- ZrNi2Cd3 (space group P6/mmm): HSE06 density of states N(E) averaged over approximately EF ± 0.2 eV 0.561 states/eV per atom
- Cu3AgCl4 (space group I-42m), biaxially strained by +0.8% in the (001) plane: r2SCAN energy difference ΔE with respect to the unstrained lattice 0.166 meV/atom, average in-plane stress (σxx + σyy)/2 (tensile > 0) 0.159 GPa
- Ag5Sn (space group C2): r2SCAN+SOC (remark: doubtful: it includes the strain energy of another functional's geometry) ΔHf 0.0 eV per atom
- Li2ClI (space group I-42d), biaxially strained by +3% in the (001) plane: r2SCAN energy difference ΔE with respect to the unstrained lattice 2.507 meV/atom, average in-plane stress (σxx + σyy)/2 (tensile > 0) 0.481 GPa
- NbSnS2Se2 (space group P-6m2), pressurized to 2 GPa: TASK theoretical Eg 0.0 eV
- GaSb (space group Pa-3): LDA (remark: doubtful: it includes the strain energy of another functional's geometry) ΔHf 0.0 eV per atom [measured: GaSb (F-43m): formation enthalpy = -41.9 kJ/mol]
- Cu2SiO3 (space group Cmc21): SevenNet-0 (machine-learned potential) (remark: doubtful) Hill shear modulus 24.67 GPa, isotropic Young's modulus in the Voigt–Reuss–Hill (VRH) scheme 64.48 GPa, ν_VRH 0.307, longitudinal wave velocity of the polycrystalline aggregate 4.647 km s⁻¹, transverse wave speed cT in a polycrystalline solid 2.454 km s⁻¹, Debye temperature from elastic constants 341.2 K
- SiSn (space group P63mc), (0001) in-plane biaxial strain of -1.5%, no out-of-plane cell relaxation: PBEsol energy difference ΔE with respect to the unstrained lattice 6.194 meV/atom, average in-plane stress (σxx + σyy)/2 (tensile > 0) -2.542 GPa
- GaB4P4Sb (space group Imm2): r2SCAN-L (remark: doubtful: it includes the strain energy of another functional's geometry) ΔHf -0.1 eV per atom
- RbK3N4F2 (space group Cm): AM05 density of states N(E) averaged over approximately EF ± 0.2 eV 0.483 states/eV per atom
- LaZrCo2Si2 (space group P-3m1), biaxially strained by -3% in the (0001) plane: HSE12s+SOC volume 18 Å³ per atom
- KAcPH (space group P4/nmm): PBEsol Debye temperature from elastic constants 243.3 K
- TaPtSe3Te (space group Cm), -3.6% biaxial strain in the (100) plane, other dimensions held: HSE06+D3(BJ) theoretical Eg 0.0 eV
- Au4SnIn (space group Cmmm): HSE06 volume 20 Å³ per atom
- ZrPtGe (space group F-43m), (001) in-plane biaxial strain of -4.5%, no out-of-plane cell relaxation: LDA theoretical Eg 1.2 eV
- CsKZn2P2 (space group P-3m1): PBEsol lowest ω_opt(Γ) (< 0 if imaginary) 51.15 cm⁻¹
- MgZnO2 (space group Pmmn): optB88-vdW volume 10 Å³ per atom
- GdMoN3 (space group Cmcm): PBEsol conduction-band effective mass 0.78 mₑ
- Pd2Cu2Zn (space group I4/mmm), at the lattice parameters of Pd2Au2Zn: PBEsol lowest ω_opt(Γ) (< 0 if imaginary) 65.34 cm⁻¹
- Sc2B (space group P-3m1), on the lattice of Sc2C: LDA lowest ω_opt(Γ) (< 0 if imaginary) 178.8 cm⁻¹
- KAlSe2 (space group R-3m): BEEF-vdW lowest ω_opt(Γ) (< 0 if imaginary) 96.48 cm⁻¹
- Sn2C (space group Fm-3m): LDA volume 20 Å³ per atom
- CuBiW2O8 (space group P1), +1% biaxial strain in the (001) plane, other dimensions held: HSE06 theoretical Eg 2.4 eV [measured: unstrained CuBiW2O8 (P1): band gap = 1.97 eV (powder, band-edge photoluminescence)]
- Ca2AsCl (space group P4/mmm): vdW-DF2 compression modulus 41 GPa